YIrSn [Pnma] / DFT-PBEsol / volume: 20.7 Å³ per atom
Ni5Cu2 [C2/m] / EAM (force field) / volume: 11.1 Å³ per atom
AlInN2 [P3m1] / PET-MAD-S 1.6 (machine-learned potential) / volume: 12.9 Å³ per atom
BaSrSO [I-4m2] / PBEsol+D3 / volume: 24.2 Å³ per atom
tin(II) sulfide (SnS) [P2_1/m] / DFT (LDA) / volume: 22.8 Å³ per atom [lab value: SnS (Pnma): volume 24.31 Å³/atom (diffraction)]
Ba4GeTeBr2 [P2/m] / SG4 / volume: 39.1 Å³ per atom
CeRuSi3 [I4mm] / DFT-r2SCAN / volume: 17.3 Å³ per atom
Pd2Ag7 [P-62m] / EAM (force field) / volume: 16.7 Å³ per atom
CuAgCdGeSe2Te2 [P1] / PET-MAD-S 1.6+D3(BJ) (machine-learned potential) / volume: 26.9 Å³ per atom
Cu2HgGeS2Se2 [P1] / DFT-PBEsol / volume: 21.2 Å³ per atom
Mg5CdSSe5 [P31m] / PBEsol+D3(BJ) / volume: 25.5 Å³ per atom
baddeleyite (zirconium dioxide) / DFT-PBEsol / volume: 11.6 Å³ per atom [lab value: volume 11.88 Å³/atom (diffraction)]
Zr2BN [Cmcm] / PET-OMat-S (machine-learned potential) / volume: 12.9 Å³ per atom
Sc4WRu5 [P4/mmm] / DFT-r2SCAN / volume: 16.0 Å³ per atom
NaHf2ZrO6 [Cm] / SevenNet-0 (machine-learned potential) / volume: 12.9 Å³ per atom
Ca2AgPdZn [C2/c] / DFT-HSE06 / volume: 23.1 Å³ per atom
Mg2Zn2CdSe4Te [Cm] / SevenNet-l3i5+D3(BJ) (machine-learned potential) / volume: 26.3 Å³ per atom
omega-phase titanium / spline MEAM (force field) / volume: 17.2 Å³ per atom [lab value: Ti (P63/mmc): volume 17.66 Å³/atom (diffraction)]
TaWSi2C4 [Cm] / DFT-PBEsol / volume: 11.8 Å³ per atom
TiVS4 [I4_1md] / DFT-r2SCAN / volume: 18.5 Å³ per atom
FePtCu2 [I-4m2] / DFT-r2SCAN / volume: 12.8 Å³ per atom
CsRb4Br5 [Immm] / DFT-r2SCAN / volume: 43.1 Å³ per atom
NaTl2AlF6 [Fm-3m] / PET-MAD-S 1.6 (machine-learned potential) / volume: 14.3 Å³ per atom
Mn2Co3Al [Cmmm] / DFT-PBEsol / volume: 11.1 Å³ per atom